| Formula | Symmetry | Case | Method | Remark | Result | lab value |
|---|---|---|---|---|---|---|
| monoclinic AgAlAs2P2 | C2 | - | DFT-PBEsol | - | bulk modulus B 58 GPa | - |
| tetragonal LaNbO4 | I41/a | -0.75% equibiaxial strain in (001) | DFT-PBE | doubtful | electron band mass 3.53 m_0 | - |
| trigonal Lu2Ge2O5 | P-3m1 | 4 GPa | DFT-r2SCAN | - | computed minimum direct band gap 1.097 eV | - |
| trigonal ordered AlP0.5Sb0.5 | P3m1 | -1% [11-20] uniaxial strain | DFT-r2SCAN | - | cell parameter a 4.101 Å; c 6.797 Å; ρ 3.490 g/cc; avg. NN distance rNN 2.451 Å; minimum first-shell distance around Sb 2.586 Å; longest Sb bond length in the first coordination shell 2.664 Å | - |
| W3Mo | P2/m | - | PET-MAD-S 1.6 (machine-learned potential) | - | volume 15.9 A^3/atom | - |
| MAX-phase Mo2GaC | - | -2.4% equibiaxial strain in (11-20) | PET-OMat-S (machine-learned potential) | - | E_strained − E_unstrained 15.88 meV atom⁻¹; mean biaxial stress (tension positive) -7.908 GPa | - |
| W4Cr2CN | P-3m1 | - | PET-OMat-S (machine-learned potential) | - | lowest q = 0 optical phonon frequency ν_opt (minus sign if imaginary) -93.92 cm⁻¹ | - |
| trigonal NbWAl10 | P312 | - | DFT-PBE | - | formation enthalpy -0.19 eV/atom | - |
| cubic LaAlO3 | Pm-3m | -3% [111] uniaxial strain | PET-OMAD-S (machine-learned potential) | without LO-TO splitting | highest Γ-point phonon frequency 677 cm⁻¹ | - |
| tetragonal ordered InAs0.5Sb0.5 | P-4m2 | - | DFT-PBE | - | formation enthalpy -0.17 eV/atom | - |
| 2H-WS2 | - | - | GFN1-xTB (tight binding) | doubtful: it relaxed to a cell whose proportions differ from the given one's by over 8% | bulk modulus B 63 GPa | bulk modulus 61 GPa |
| monoclinic Ag2CuSn | Pm | +2.4% equibiaxial strain in (001) | SevenNet-0 (machine-learned potential) | - | E_strained − E_unstrained 3.888 meV atom⁻¹; mean biaxial stress (tension positive) 1.492 GPa | - |
| hexagonal TiCrBi | P-62m | - | DFT-PBE | doubtful | ρ 8.703 g/cc; avg. NN distance rNN 2.780 Å; cell parameter a 7.181 Å; c 3.959 Å; mean first-shell distance at the Bi site 2.819 Å | - |
| CdHg4Te5 | I-4m2 | - | Stillinger-Weber (force field) | - | lowest q = 0 optical phonon frequency ν_opt (minus sign if imaginary) 30.51 cm⁻¹ | - |
| trigonal CdHgSeTe | P3m1 | - | DFT-PBEsol | - | volume 31.4 A^3/atom | - |
| rock-salt BaSe | Fm-3m | - | PET-OMat-S (machine-learned potential) | - | volume 37.4 A^3/atom | volume 35.94 Å³/atom (diffraction) |
| Co5Pd | P-3m1 | - | MACE-MPA-0 (machine-learned potential) | - | formation enthalpy 0.06 eV/atom | - |
| rhombohedral TiAl3O6 | R3 | - | DFT-PBEsol | - | ρ 4.120 g/cc; avg. NN distance rNN 1.880 Å; cell parameter a 4.872 Å; c 13.22 Å; average distance from the Ti site to its 6 nearest neighbors 2.040 Å | - |
| CuAu-ordered GaP0.5As0.5 | - | - | AM05 | - | formation enthalpy -0.36 eV/atom | - |
| fluorite MgF2 | Fm-3m | - | AM05 | doubtful: it includes the strain energy of another functional's geometry | total energy with respect to the Pa-3 structure 83.04 meV atom⁻¹ | - |
| defect chalcopyrite CdGa2S4 | - | - | DFT-PBE | - | volume 23.5 A^3/atom | volume 22.37 Å³/atom (diffraction) |
| trigonal In2Ga6Se5S3 | P3m1 | +1.6% [11-20] uniaxial strain | DFT (LDA) | - | mh* (harmonic average over directions) 0.172 m_0 | - |
| anatase-type ZrO2 | - | +3% [001] uniaxial strain | WC | - | E_strained − E_unstrained 5.002 meV atom⁻¹; applied uniaxial stress (σ > 0 for tension) 3.766 GPa | - |
| hexagonal Ag3Sn | P-6m2 | - | PBE+D3 | - | volume 19.4 A^3/atom | Ag3Sn (Pmmn): volume 18.49 Å³/atom (diffraction) |